## PtNiMnSc in F-43m
DFT (PBEsol) results
E_f: -0.48 eV per atom

## Hg3CaF8 in Pm-3m
PET-MAD-S 1.6 (machine-learned potential) results
volume per atom: 14.1 Å³/atom

## Rh4Nb4SbAs3 in P-43m
MACE-MPA-0 (machine-learned potential) results
volume per atom: 18.7 Å³/atom

## ZrHfO in P3m1
WC results
DOS near E_F (about ±0.2 eV): 0.280 states/eV per atom
⟨v_F⟩: 5.476 10⁵ m/s

## InTi4MgN2 in P-6m2
HSE06 hybrid DFT results
calculated energy gap: 0.00 eV

## Mg2Cd2Te3S in Cm
DFT (PBEsol) results
volume per atom: 30.8 Å³/atom

## PtIrLa in P-6m2, lattice fixed to that of LaIrNi
DFT (PBEsol) results
remark: doubtful
phonon-limited in-plane resistivity ρ_ab at 300 K: 43.84 uOhm cm
phonon-induced electrical resistivity in the c direction at 300 K: 42.72 uOhm cm
λ_ep: 0.164
electron mean free path at 300 K: 12.31 nm

## Na3PTe4 in I-43m
DFT (PBEsol) results
volume per atom: 29.1 Å³/atom

## W3HfSe7Te in P3m1
HSE06+D3(BJ) results
E_f: -0.68 eV per atom

## Cu2ZnSnSe2S2 in Fmm2, 1 + 1 superlattice
r2SCAN meta-GGA results
volume per atom: 21.4 Å³/atom

## AlGa2N3 in Cmc21
BEEF-vdW results
volume per atom: 11.5 Å³/atom

## rutile stannic oxide in P42/mnm, biaxially strained by +0.75% in the (100) plane
DFT (PBEsol) results
volume per atom: 12.3 Å³/atom
expt.: unstrained SnO2 (P42/mnm): volume 11.92 Å³/atom (diffraction)